crystal  space group  case  method  result  measured
cubic Al4 P3 Sb1  P4̄3m  -  PBEsol  Poisson's ratio (Hill) 0.274; theoretical Vickers hardness (Hv, empirical model) 6.108 GPa; longitudinal acoustic velocity (polycrystalline average) 6.590 km/s; vt (polycrystal) 3.676 km/s; Debye temperature ΘD from the average sound velocity 432.5 K  -
cubic vacancy-ordered double perovskite Rb₂SnI₆  -  -  PBE  mean atomic volume 46.5 Å3/atom  volume 43.36 Å³/atom (diffraction)
trigonal Cd1 S2 Zn1  P3m1  -  PBE  mean atomic volume 23.0 Å3/atom  -
Mg2Cd4Se3Te3  P3m1  -2.4% uniaxial strain along [11-20]  PBEsol  mean ε_trans 0.818 %  -
tetragonal O6 Pb1 Sr2 Zr1  P4/mmm  fixed Ba₂ZrPbO₆ cell  MACE-MPA-0+D3(BJ) (machine-learned potential)  lowest ω_opt(Γ) (< 0 if imaginary) -172.0 cm-1  -
V5B2Si  I4/mcm  -1% uniaxial strain along [110]  PBE  near-Fermi-level density of states (DOS, window half-width ≈ 0.4 eV) 0.451 states/eV per atom; E(ε) − E(0) 1.414 meV atom⁻¹; uniaxial stress (tension positive) -4.076 GPa  -
cassiterite (SnO₂)  -  -3% uniaxial strain parallel to [001]  SevenNet-0 (machine-learned potential)  mean atomic volume 12.5 Å3/atom  unstrained SnO2 (P42/mnm): volume 11.92 Å³/atom (diffraction)
cubic perovskite SrTiO₃  -  starting from the Pm-3m structure  GW (G₀W₀@PBE)  calculated band-gap energy 3.39 eV  band gap 3.2 eV (cubic perovskite)